Calculations on rutile VO$_{2}$ (uniaxial strain ε = -3.6% along [001]) with PBEsol yield a mean atomic volume of 10 A^3/atom. In experiments on unstrained VO2 (P42/mnm), the volume is 9.77 Å³/atom (diffraction).
With r2SCAN, we obtain for MgTiO3 (space group P4mm) a mean atomic volume of 12 A^3/atom. As measured, MgTiO3 (R-3) has a volume of 10.25 Å³/atom (diffraction).
With MACE-MPA-0 (machine-learned potential), we obtain for Au (space group Im-3m) a mean atomic volume of 18 A^3/atom. When Au (Fm-3m) is measured, the volume is 16.88 Å³/atom (293 K, diffraction).
Calculations on ordered Sn$_{0.25}$Si$_{0.75}$ (space group Fmm2) (uniaxial strain ε = +3% along [001]) with PET-MAD-S 1.6 (machine-learned potential) yield a mean atomic volume of 25 A^3/atom.
With PBE, we obtain for ordered Ba$_{0.5}$Ca$_{0.5}$TiO$_{3}$ (space group P4mm) ((001) biaxial strain, ε = -2%) a mean atomic volume of 14 A^3/atom.
Calculations on Pd6GeSi2 (space group P-6) (+3% biaxial strain in the (0001) plane) with MACE-MPA-0 (machine-learned potential) yield a mean atomic volume of 15 A^3/atom.
With PBE, we obtain for ScAlO3 (space group R32) (-2.4% uniaxial strain along [0001]) a mean atomic volume of 10 A^3/atom. As measured, unstrained ScAlO3 (Pnma) has a volume of 9.30 Å³/atom (283 K, diffraction).
With PBE+D3(BJ), we obtain for ScTaSb2Cl2 (space group #10) (external pressure of 6 GPa) a mean atomic volume of 21 A^3/atom.
With PBEsol, we obtain for La3Ti2N3O4 (space group I-4m2) a mean atomic volume of 13 A^3/atom.
With r2SCAN, we obtain for L12 PtNi3 (space group Pm-3m) (at 8 GPa) a mean atomic volume of 12 A^3/atom.
With PBE+U, we obtain for EuNi$_{4}$Ge$_{2}$ (space group P4$_{2}$/mnm) a mean atomic volume of 15 A^3/atom.
With PBEsol, we obtain for NbRhCoAg (space group Pmmm) ((001) biaxial strain, ε = +1%) a mean atomic volume of 14 A^3/atom.